DFT results

When Mg4Ni6Ge2AsO16 (C2/m) is calculated with r²SCAN, the Young's modulus of elasticity is 226 GPa. When TiNb2As2Te2 (No. 164) is calculated with r²SCAN+rVV10, the cell volume per atom is 21.7 Å^3/atom. We ran r²SCAN on Cu3AgP8 (P21) and found that its cell volume per atom is 16.7 Å^3/atom. We ran r²SCAN, Reuss's bound at 300 K on scheelite-type YAsO4 (I41/a) and found that its r2SCAN-calculated K_Reuss at 300 K is 150.9 GPa. When it is measured, the bulk modulus is 149 GPa (powder, 295 K, synchrotron XRD in a diamond-anvil cell). We ran r²SCAN on MgAgB (No. 164) and found that its density ρ is 5.70 g/cc, its energy relative to competing phases is 73 meV atom⁻¹, its energy of cohesion is 3.70 eV/atom and its total density of states (TDOS) at E_F is 0.22 per eV per atom. We ran r²SCAN on PdBi (No. 194) and found that its calculated band-gap energy is 0.00 eV. In the lab, PdBi (orthorhombic, Cmc21) shows a band gap of 0 eV (a metal, no gap). When MgTe9 (C2) (temperature: 300) is calculated with r²SCAN+rVV10, the lattice thermal conductivity along the most conductive direction at 300 K (BTE, r2SCAN) is 0.74 W/(m K), the Tr(κ_L)/3 of the isotopically pure material at 300 K (BTE, r2SCAN functional) is 0.71 W/(m K), the τ_4ph⁻¹/τ_tot⁻¹ for heat-carrying modes (r2SCAN-BTE, T = 300 K) is 9.4 %, the phonon mean free path at 50% cumulative lattice thermal conductivity at 300 K (BTE, r2SCAN) is 11.6 nm, the lattice contribution to the thermal conductivity along a at 300 K (Boltzmann transport, r2SCAN functional) is 0.70 W/(m K) and the b-axis κ_l at T = 300 K obtained by solving the BTE with the r²SCAN functional is 0.73 W/(m K). When Hf3Ge2 (P4/mbm) is calculated with r²SCAN, the elastic shear modulus is 93 GPa and the Young's modulus of elasticity is 230 GPa. We ran TASK on Li4Al3NbO8 (No. 194) and found that its calculated energy difference ΔE_g between the smallest direct and fundamental band gaps in TASK is 0.00 eV. When Sr8Zr2Ta19Fe19Co2Sb21S8 (No. 156) is calculated with r²SCAN, the density ρ is 9.02 g/cc and the energy relative to competing phases is 27 meV atom⁻¹. We ran r²SCAN+DMFT at 600 K with no U on the anions and a fixed double counting on Mn4FeAs4 (I4/m) (double counting: fixed, bands: r2scan, kelvin: 600, wavelength: 5000) and found that its paramagnetic gap from the DMFT optics calculation is 0.0 eV, its reflectivity at 5000 nm (DMFT) is 78 %, its optical absorption coefficient α at λ = 5000 nm (DMFT) is 20.8 per μm, its DMFT optical spectral weight below 0.5 eV relative to band theory is 107 %, its flat-surface solar absorptivity calculated by DMFT is 45 % and its visible light transmittance of a 10 nm metal film (DMFT) is 27 %. When HfNbBi2 (No. 11) is calculated with r²SCAN+D4, the density ρ is 10.89 g/cc, the energy relative to competing phases is -20 meV atom⁻¹ and the total density of states (TDOS) at E_F is 0.26 per eV per atom.